rVV10 run on SnMnPd2 in Fm-3m, #225 finished: formation energy = -0.31 eV/atom
r2SCAN0 run on EuK2GeSe5 in P2_1/c, #14 finished: formation energy = -1.26 eV/atom
HSEsol run on Zn3P2S8 in P-4n2, #118 finished: V/N = 20.9 Å^3/atom; vs observed: volume 21.31 Å³/atom (diffraction)
r2SCAN+D3 run on Ir2EuSi2 in I4/mmm, #139 finished: a-axis lattice constant = 4.084 Å, cell length c = 10.079 Å; vs observed: a = 4.074, c = 10.108 Å (diffraction)